cubic cesium lead bromide (+0.75% shear strain between [001] and [110]) was studied in PBE+SOC (remark: doubtful: the differences between the cells may be largely numerical noise or rounding), where its reciprocal of the direction-averaged inverse hole effective mass equals 0.121 mₑ. Measurements on unstrained CsPbBr3 (Pnma) find a hole mass of 0.24 m_e (single crystal, angle-resolved photoelectron spectroscopy). Ca₂Si₂AsP₂Br₃ [Cm, #8] was studied in DFT (r2SCAN) (remark: doubtful: it includes the strain energy of another functional's geometry), where its formation energy equals -0.80 eV atom⁻¹. ScInAlN₃ [P3m1, #156] was studied in PET-MAD-S 1.6 (machine-learned potential) (remark: without LO-TO splitting), where its highest optical phonon frequency at Γ equals 714 cm^-1. CaSrTi2O6 [Pmm2] (-1% biaxial strain in the (001) plane) was studied in DFT (r2SCAN), where its strain energy per atom equals 2.287 meV/atom and its mean in-plane stress σ_∥ (positive = tensile) equals -3.020 GPa. Within PBE+D3(BJ), W₃ReSe₂Te₆ [Pm, #6] is found to have a formation energy of -0.14 eV atom⁻¹. Within DFT (LDA), WMoSSe3 [P3m1] (-1.5% biaxial strain in the (0001) plane) is found to have a theoretical lowest direct bandgap of 1.633 eV. Sn₃S₅Se [P3m1, #156] (-2.25% biaxial strain in the (0001) plane) was studied in PBE0@PBE, where its theoretical lowest direct bandgap equals 2.644 eV. RbNaH₄N₂ [Pm, #6] (at 3 GPa) was studied in PET-OMat-S (machine-learned potential), where its volume equals 12.3 Å³ per atom. Within WC, a 2D slab of TaMoSe₃Te (-1% biaxial strain in its plane) is found to have an electronic density of states near the Fermi level (within about 0.2 eV) of 0.597 states/eV per atom. Within MEAM (force field), PtCu [P4/mmm, #123] (at 3 GPa) (remark: without LO-TO splitting) is found to have a highest optical phonon frequency at Γ of 196 cm^-1. Within HSEsol, Na2Ti3Cl8 [R3m] is found to have a theoretical lowest direct bandgap of 1.582 eV. Within DFT (PBEsol), VSiC₂ [P6₃mc, #186] is found to have an electronic density of states near the Fermi level (within about 0.2 eV) of 0.498 states/eV per atom.